Simulation summary

Q: What does hybrid DFT (HSE06) give for claudetite (arsenic(III) oxide)?
A: The lattice constant a is 4.624 Å, the lattice constant b is 14.187 Å, the lattice constant c is 7.013 Å and the cell angle β is 127.44 degrees.
In experiments on it, a = 4.546, b = 13.001 Å (X-ray diffraction, on the paper's own axes).

Task: estimate the DFT (r2SCAN) result for RuIn3 in P42/mnm.
Answer: volume 22.5 Å³ per atom

Task: estimate the optB88-vdW, Reuss's bound, as under hydrostatic pressure result for titanite-type CaSi₂O₅.
Answer: bulk modulus 163 GPa
Measurements on it find a bulk modulus of 178.2 GPa (titanite structure, A2/a, isothermal, high-pressure phase, K' fixed at 4, high-pressure X-ray diffraction).

Task: estimate the PBE0 result for Rb₂In₂Te₆O₁₆ in P1̄, #2.
Answer: volume 18.1 Å³ per atom
In experiments on it, the volume is 17.27 Å³/atom (298 K, diffraction).

Task: estimate the BEEF-vdW result for iron pyrite (FeS₂).
Answer: isotropic shear modulus 128 GPa, isotropic Young's modulus 295 GPa, isotropic Poisson's ratio 0.151, elastic constant C11 367 GPa, elastic constant C12 27.8 GPa and elastic constant C13 27.8 GPa
As measured, it has a shear modulus of 125.7 GPa (295 K, Voigt-Reuss-Hill average of measured elastic constants), a Young's modulus of 299.9 GPa (pyrite), a Poisson's ratio of 0.16 (pyrite), a C11 of 381.8 GPa (pyrite, single crystal, 298 K) and a C12 of 31 GPa (pyrite, single crystal, 298 K).

Q: What does PBE+D3 give for SnGa₄Ba₄Se₁₂ in P4̄2₁c, #114?
A: The energy of formation is -1.20 eV per atom.

Task: estimate the BLYP result for perovskite potassium zinc fluoride in Pm3̄m, #221.
Answer: volume 14.4 Å³ per atom
In experiments on it, the volume is 13.29 Å³/atom (diffraction).

Task: estimate the DFT (r2SCAN) result for KTP-type rubidium titanyl arsenate (on the r2SCAN+D4 structure).
Answer: electronic permittivity 3.59

Q: What does DFT (PBEsol) give for aluminate sodalite WAl₆Ca₄O₁₆ in I4̄3m, #217?
A: The energy of formation is -2.96 eV per atom.

Q: What does B3LYP give for Ca₅B₃O₉F in Cm, #8?
A: The calculated band gap is 6.22 eV.

Q: What does PBE0 give for In₆S₇ (hexaindium heptasulfide) in P2₁/m, #11?
A: The volume is 23.5 Å³ per atom.
Measurements on In6S7 (P21/m) find a volume of 22.86 Å³/atom (diffraction).

Q: What does DFT (PBEsol) give for Sn₃CdCs₂Se₈ in P2₁2₁2₁, #19?
A: The lattice constant a is 7.938 Å, the lattice constant b is 12.633 Å and the lattice constant c is 18.443 Å.
Experiment gives it a = 7.934, b = 12.734, c = 18.539 Å (293 K, diffraction, on the paper's own axes).

Task: estimate the MS2 result for zinc-blende ZnS in F4̄3m, #216.
Answer: longitudinal speed of sound 5.52 km/s, transverse speed of sound 2.91 km/s and Debye temperature 355 K
In the lab, it shows a longitudinal speed of sound of 5.38 km/s (sphalerite, isotropic polycrystal average), a transverse speed of sound of 2.78 km/s (from the shear modulus and density) and a Debye temperature of 315 K (zincblende).

Q: What does hybrid DFT (HSE06) give for SiP₂O₇ (silicon pyrophosphate) in Pa3̄, #205?
A: The volume is 11.3 Å³ per atom.
In the lab, SiP2O7 (P21/c) shows a volume of 10.88 Å³/atom (diffraction).

Q: What does G0W0@r2SCAN, plus r2SCAN's shift by spin-orbit coupling give for In₂Li₂GeS₆ in Cc, #9 (on the r2SCAN structure)?
A: The calculated least direct gap is 3.77 eV.
In the lab, it shows a band gap of 3.45 eV (powder).

Task: estimate the DFT (r2SCAN) result for CaI₂ (calcium iodide) in P3̄m1, #164.
Answer: energy of formation -1.87 eV per atom
In experiments on it, the formation enthalpy is -533 kJ/mol (298 K).

Task: estimate the DFT (r2SCAN) result for WCeO₄Cl in Pc, #7 (remark: in its own antiferromagnetic order).
Answer: net moment 0.00 μB per atom

Q: What does RPBE give for GaTi₂N in P6₃/mmc, #194?
A: The lattice constant a is 3.033 Å and the lattice constant c is 13.455 Å.
Experimentally, GaTi2N (P63/mmc) has a = 3 Å (hexagonal).

Task: estimate the DFT (r2SCAN) result for GdAl2 in Fd-3m.
Answer: net moment 2.52 μB per atom
In the lab, it shows a saturation moment per atom of 2.37 μB.

Task: estimate the RPA result for rutile-type iron(II) fluoride (on the r2SCAN+U structure).
Answer: cohesive energy 4.29 eV per atom
In the lab, it shows a cohesive energy of 4.29 eV per atom (heats of formation).

Task: estimate the RPBE result for tetragonal diiron boride in I4/mcm, #140.
Answer: net moment 1.31 μB per atom
When it is measured, the saturation moment per atom is 1.27 μB (0 K, absolute saturation).

Task: estimate the PBE0 result for Rb2AgVS4 in Fddd.
Answer: energy of formation -1.09 eV per atom

Q: What does RPBE give for Pb₂V₃O₁₈Se₅ in Pnma, #62 (remark: it relaxed far from the starting structure)?
A: The calculated band gap is 1.24 eV.
Experiment gives Pb2V3O18Se5 (orthorhombic) a band gap of 3.14 eV.

Task: estimate the HSE06+D3 result for wulfenite (lead molybdate) in I4₁/a, #88 (remark: D3 may have made this false).
Answer: static permittivity 26.4
In experiments on PbMoO4 (I41/a), the static permittivity is 40.6 (along c, 297.5 K, dielectric measurement at 1.59 kHz).